DFT results

According to r2SCAN, LiBe₃BO₅ (P2₁, #4) has a bulk modulus of 205 GPa. At the r2SCAN level, Pd2In3 (P-3m1) shows a bulk modulus of 106 GPa. According to r2SCAN, orthorhombic MgSnN₂ has a bulk modulus of 133 GPa. According to r2SCAN+U, Y₂Mo₂O₇ (I4₁/a, #88) has a bulk modulus of 195 GPa. At the r2SCAN+U level, RuWO₄ (P-42₁m, #113) shows a bulk modulus of 278 GPa. According to r2SCAN, K2Nb3SbO11 (P-1) has a bulk modulus of 172 GPa. At the r2SCAN level, YNi2Al3 (P6/mmm) shows a bulk modulus of 123 GPa. According to r2SCAN+rVV10, Bi₂Sn₃Se₃ (Pm-3m, #221) has a bulk modulus of 57 GPa. According to r2SCAN, Co₃Rh₄ZnAl₄ (P4/mmm, #123) has a bulk modulus of 195 GPa. At the r2SCAN level, LiTiVC₁₄S₄ (P1, #1) shows a bulk modulus of 90 GPa. According to r2SCAN, Tl2SnCl6 (Fm-3m) has a bulk modulus of 18 GPa. According to r2SCAN, CaC2-III (C2/m) has a bulk modulus of 59 GPa. Experimentally, CaC2 (CaC2-I, tetragonal, I4/mmm) has a bulk modulus of 62 GPa (powder, in situ high-pressure XRD). At the r2SCAN level, LaMnCo₈Si₄ (I4/mcm, #140) shows a bulk modulus of 185 GPa. At the r2SCAN+U level, NbWO₄ (I4₁md, #109) shows a bulk modulus of 221 GPa. According to r2SCAN+U, La₄NiMn₃O₁₂ (P-1, #2) has a bulk modulus of 165 GPa. According to r2SCAN, V15WFe32Al16 (Im-3m) has a bulk modulus of 242 GPa.